crystal & space group & case & functional & remark & result & expt. \\
\hline
Br₃CaCs & No. 62 & - & r2SCAN+rVV10 & - & total magnetic moment per atom 0.00 μB per atom & - \\
BeGa₂O₇Sm₂ & No. 113 & neutral oxygen-site vacancy (V_{O}), μ_O at the O-rich limit & r²SCAN & - & defect formation enthalpy ΔHf 4.24 eV & - \\
CrPt₂ & No. 65 & - & r²SCAN & - & total magnetic moment per atom 0.00 μB per atom & - \\
15R-SZn & - & antimony on the sulfur site (Sb_{S}) & the study of a defect (r2SCAN, against HSE06's band edges, with one trapped carrier's self-interaction removed) & - & E_f(defect) at EF = (EV + EC)/2 for the most favorable chemical potentials 1.64 eV & - \\
O₃SrTe & No. 11 & - & HSE & - & cell volume per atom 16.7 Å³/atom & O3SrTe (C2): volume 17.89 Å³/atom (295 K, diffraction) \\
AgInTe₃Zn & No. 20 & (310)-oriented surface & r2SCAN+rVV10 & - & VBM depth below vacuum (semi-local functional) 5.22 eV; electron affinity (semilocal DFT) 4.27 eV & - \\
Mg2AgIn & P4/mmm & (110) surface & r²SCAN & - & E_surf 0.72 J m⁻² & - \\
irarsite (AsIrS) & No. 198 & - & the RPA on formation and cohesion (on r2SCAN's orbitals) & - & RPA cohesive energy 4.95 eV per atom & - \\
Bi₂Br₇Cs & No. 2 & - & r2SCAN+rVV10 & - & ΔHf -1.10 eV per atom & - \\
CaSb4Te7 & P-3m1 & - & vdW-DF3-opt2 & - & ΔHf -0.36 eV per atom & - \\
UNi5 & F-43m & - & r²SCAN & - & total magnetic moment per atom 0.02 μB per atom & - \\
ordered Rb₂Hg₀.₈₇₅Zn₀.₁₂₅F₄ & No. 47 & (201)-oriented surface & r²SCAN & - & E_surf 0.29 J m⁻² & - \\
Sc6TeO12 & R-3 & - & HSE & - & HSE06 Fermi surface complexity factor for electrons 0.9; minimum eigenvalue of the electron effective mass tensor at the HSE06 level 1.51 mₑ; HSE06 conduction-band effective mass in the heavy-mass direction 5.43 mₑ; minimum same-k energy spacing from the lowest conduction band to the next near the conduction band minimum in HSE06 0.93 eV; assured Fermi surface complexity factor for electrons from HSE06 0.9; assured DOS mass md* for electrons from HSE06 1.92 mₑ & - \\
HfTi2P & P42/n & - & r²SCAN & - & shear modulus G 83 GPa; tensile modulus 209 GPa & - \\
MnNbSe₅ & No. 11 & - & r²SCAN & - & ΔHf -0.73 eV per atom & - \\
GeSnTb & No. 63 & (151)-oriented surface & r²SCAN & - & WF 3.62 eV & - \\
AuRbSe & No. 63 & - & r2SCAN+rVV10 & - & total magnetic moment per atom 0.00 μB per atom & - \\
Ca₁₆O₃₂RuSi₇ & No. 8 & - & r2SCAN0 & - & volumetric mass density 3.14 g/cm³; energy relative to competing phases 30 meV/atom & - \\
Ag2BeSiTe4 & I-4 & - & HSEsol & - & calculated band gap 1.71 eV & - \\
K₄Nb₂O₇ & No. 12 & - & r²SCAN & - & cell volume per atom 19.5 Å³/atom & - \\
AsSSc₃ & No. 62 & - & r2SCAN, with faces that a learned potential relaxed and DFT didn't & - & E_form of a 5 nm particle from MLFF-relaxed slabs not re-relaxed in DFT -1.292 eV per atom & - \\
L12 LaSn₃ & No. 221 & (111)-oriented surface, slab: large & RPBE & - & DFT-RPBE adsorption energy E_ads of F -1.51 eV & - \\
HoRh₄Si₂ & No. 62 & - & r²SCAN & 4f moments left out & total magnetic moment per atom 0.00 μB per atom & - \\
B₂DyIr₃ & No. 191 & (101̄1)-oriented surface & the study of adsorption in HSE06+D4 (starting from r2SCAN's structures) & - & HSE06-D4 Ead of S -2.73 eV & - \\
ordered AgInSe₁.₅S₀.₅ & No. 5 & palladium on the indium site (Pd_{In}) & the study of a defect (r2SCAN+rVV10, against HSE06's band edges) & - & E_f(defect) at EF = (EV + EC)/2 for the most favorable chemical potentials 1.71 eV & - \\
GaLiSe₄Zn₂ & No. 121 & (110)-oriented surface & band alignment in G0W0 (on r2SCAN's bands) & from the mean of two faces 0.5 eV apart & quasiparticle ionisation energy (IE) from G_0W_0 7.10 eV; E_vac − E_CBM (G0W0, most stable face) 3.86 eV & - \\
OZn & - & nickel on the zinc site (Ni_{Zn}) & the study of a defect in HSE06 (with r2SCAN's lattice and size correction) & - & HSE06-predicted photoluminescence peak of the defect 0.57 eV; HSE06 classical barrier to carrier trapping by the defect 0.08 eV & - \\
AlCOSc & No. 186 & - & G₀W₀@r2SCAN & - & calculated Eg^G₀W₀ 2.57 eV & - \\
MgTiN2 & I-42d & - & r²SCAN & - & B0 151 GPa & - \\
Ge₃Mg₂O₈ & No. 212 & - & r²SCAN & - & ΔHf -2.18 eV per atom & - \\
AlN₂Ta & No. 194 & - & r²SCAN & - & shear modulus G 252 GPa; tensile modulus 598 GPa & - \\
SrPdGe3 & I4mm & (110) surface & r²SCAN & - & E_surf 0.82 J m⁻² & - \\